DFT results

According to r2SCAN+rVV10, RbMgAlF6 (space group Imma) has an E_f of -3.77 eV per atom.
At the r2SCAN+rVV10 level, TiTe3 (space group P21/m) (no spin) shows an E_f of -0.58 eV per atom.
According to HSE06 hybrid DFT, rhombohedral KNbO3 (space group R3m) has an E_f of -2.60 eV per atom. In the lab, KNbO3 (orthorhombic perovskite, Amm2) shows a formation enthalpy of -1336 kJ/mol (powder, 298 K, oxide melt solution calorimetry with thermochemical cycle).
According to r2SCAN meta-GGA, half-Heusler BiNiMg (space group F-43m, #216) has an E_f of -0.21 eV per atom.
According to r2SCAN meta-GGA, LiYPd2As2 (space group P-3m1) has an E_f of -0.96 eV per atom.
At the r2SCAN meta-GGA level, Cu₂AgPSe₄ (space group Pmn2₁, #31) shows an E_f of -0.19 eV per atom.
At the r2SCAN meta-GGA level, LiVAs (space group Pnma) shows an E_f of -0.57 eV per atom.
According to r2SCAN meta-GGA, CuReO₄ (copper(I) perrhenate) (space group P3₁21, #152) has an E_f of -1.41 eV per atom.
According to r2SCAN+D3, tetragonal scheelite bismuth vanadate has an E_f of -2.13 eV per atom.
According to HSE06 hybrid DFT, TaNb5As4Se10 (space group I4mm) has an E_f of -0.80 eV per atom.
At the DFT (PBE) level, YScPt (space group Pnma) shows an E_f of -0.99 eV per atom.
At the r2SCAN+rVV10 level, ferroelectric potassium dihydrogen phosphate shows an E_f of -2.00 eV per atom. Experiment gives KH2PO4 (I-42d) a formation enthalpy of -1568.3 kJ/mol (298 K).
At the r2SCAN meta-GGA level, CsCl-type sodium chloride shows an E_f of -1.93 eV per atom. Experimentally, NaCl (phase not stated) has a formation enthalpy of -2.13 eV/atom (from Born-Haber cycle sum).
At the r2SCAN meta-GGA level, AuCu₂PSe₄ (space group Pmn2₁, #31) shows an E_f of -0.12 eV per atom.
According to r2SCAN+D4, HfPtSe₂S₂ (space group P-3m1, #164) has an E_f of -1.13 eV per atom.
According to HSE06 hybrid DFT, ThNCl (space group R-3m) has an E_f of -2.26 eV per atom.
According to r2SCAN meta-GGA, CdAu₂Sm₂ (space group P4/mbm, #127) has an E_f of -0.81 eV per atom.
According to r2SCAN+rVV10, ordered MnSe₀.₇₅S₀.₂₅ (space group R-3m, #166) has an E_f of -0.94 eV per atom.
According to r2SCAN meta-GGA, Ca(N₃)₂ (calcium azide) (space group Ccce, #68) has an E_f of -0.15 eV per atom. Experiment gives Ca(N3)2 (Fddd) a formation enthalpy of 3.5 kcal/mol (298 K).
At the r2SCAN meta-GGA level, In₄Tl₂Hg₂PtAc₂ (space group P4/mmm, #123) shows an E_f of -0.49 eV per atom.
According to r2SCAN meta-GGA, AuRb₂Cl (space group P4/mmm, #123) has an E_f of -1.23 eV per atom.
At the r2SCAN meta-GGA level, Be₂CaGe₂ (space group I4/mmm, #139) shows an E_f of -0.29 eV per atom.
According to optB86b-vdW, cuprite cuprous oxide has an E_f of -0.47 eV per atom. In experiments on Cu2O (Pn-3m), the formation enthalpy is -169 kJ/mol (298 K).
At the HSE06 hybrid DFT level, NiAs-type barium oxide (space group P6₃/mmc, #194) shows an E_f of -2.53 eV per atom. Experiment gives BaO (NaCl type, Fm-3m) a formation enthalpy of -553.5 kJ/mol (298 K).
According to HSE06 hybrid DFT, olivine-type SnMg₂Se₄ has an E_f of -0.98 eV per atom.
At the r2SCAN meta-GGA level, 2H-strontium nickelate shows an E_f of -1.94 eV per atom.
At the DFT (PBE) level, Bi₂Ag₂Sr (space group P4/nmm, #129) shows an E_f of -0.34 eV per atom.
According to DFT (PBEsol), NbTi₂Si (space group I-4, #82) has an E_f of -0.54 eV per atom.
At the r2SCAN meta-GGA level, MoSrO₂N (space group Pmma, #51) shows an E_f of -2.14 eV per atom.
According to r2SCAN meta-GGA, BeCaC (space group P6₃/mmc, #194) has an E_f of 0.00 eV per atom.
According to r2SCAN+rVV10, Rb2Ag3BH4 (space group P3) has an E_f of -0.21 eV per atom.
At the r2SCAN+rVV10 level, LiMnSb (space group F-43m) shows an E_f of -0.43 eV per atom.